Compound  Space group  Functional  Remark  Result  lab value
tetragonal Al8Co7  P4/m  BEEF-vdW  the magnetic order is undecided  magnetization M 0.0 μB per atom  -
hexagonal Ge4MgRh6  P-6m2  r2SCAN  -  magnetization M 0.0 μB per atom  -
orthorhombic Au6Pr3Sn5  Pmmn  r2SCAN  -  mass density 11.19 g/cm3; E_compound − E_competing phases -10 meV per atom; DOS at EF 0.35 per eV per atom  -
trigonal ClIMn  P3m1  r2SCAN+rVV10  -  magnetization M 0.0 μB per atom  -
BaBe3O4H2  Ama2  r2SCAN  -  magnetization M 0.0 μB per atom  -
tetragonal GeLaRu  P4/nmm  PBEsol  -  magnetization M 0.0 μB per atom  -
Si: silicon with 1 N and 2 Si added, structure fbabe3  -  Ours   (PBEsol)  -  energy change from the start -0.50 eV  -
rhombohedral calcium hexafluorophosphate  R-3  r2SCAN  -  magnetization M 0.0 μB per atom  -
triclinic BiCuO8W2  P-1  HSE06  -  calculated energy band gap 2.3 eV  smallest direct gap 1.97 eV (triclinic, powder, steady-state photoluminescence)
monoclinic F2KTl(10-1) slab  P2_1/c  r2SCAN+rVV10  -  valence band maximum below the vacuum level 5.3 eV  -
Pt/Pd/Ir(111) at −1.5% strain  -  RPBE  -  center of the d band -2.22 eV; minimum exchange energy with the second layer 0.06 eV; vertical distance of OH above the scaling line 0.23 eV  -
rhombohedral Al2Be3Co(0001) slab  R-3m  RPBE  -  RPBE ΔE_ads(*Cl) -1.78 eV; ΔE_OH* (RPBE) -1.92 eV; RPBE adsorption energy of Cl relative to that of OH 0.14 eV  -
triclinic potassium orthogermanate  P-1  r2SCAN  -  volume per atom 18 Å^3/atom  volume 18.37 Å³/atom (diffraction)
tetragonal CoGeLa  P4/nmm  r2SCAN  -  volume per atom 21 Å^3/atom  volume 20.60 Å³/atom (diffraction)
FeSi-type RhSn(100) slab  -  r2SCAN  -  work function φ 4.4 eV  -
cation-first AlIn3PAs3/AlIn3As4 at +0.25% strain with Ge–Ge pairs  -  HSE06 with PBE spin-orbit shift and PBE potential alignment  positive if it keeps its carrier in the second material  valence band edge offset 0.400 eV; ΔEc -0.233 eV  -
orthorhombic B2Ir2Y  Fddd  r2SCAN  -  mass density 11.29 g/cm3; E_compound − E_competing phases -34 meV per atom; cohesive energy Ec 6.99 eV/atom; DOS at EF 0.42 per eV per atom  -
La2BrClF4  R3m  r2SCAN+D3  -  enthalpy of formation -3.9 eV/atom  -
monoclinic B4O5S  P2_1/m  DD-r2SCANH  -  calculated energy band gap 7.5 eV  -
pyrite-type copper disulfide(100) slab  -  r2SCAN  -  specific surface energy 0.3 J/m2  -
orthorhombic BeF3In(121) slab  Pbcm  r2SCAN+rVV10  perhaps lowered by a distortion  specific surface energy 0.2 J/m2  -
tetragonal GdGePt3(001) slab  P4mm  r2SCAN  -  final-state energy for CH4 dissociation onto adjacent sites (r2SCAN) -0.88 eV; adsorption energy of intact CH4 (r²SCAN) -0.16 eV  -
triclinic F8O16Sb2Te5  P1  HSE06+D3  -  magnetization M 0.0 μB per atom  -
Y2C electride  R-3m  r2SCAN+rVV10  -  enthalpy of formation -0.4 eV/atom  -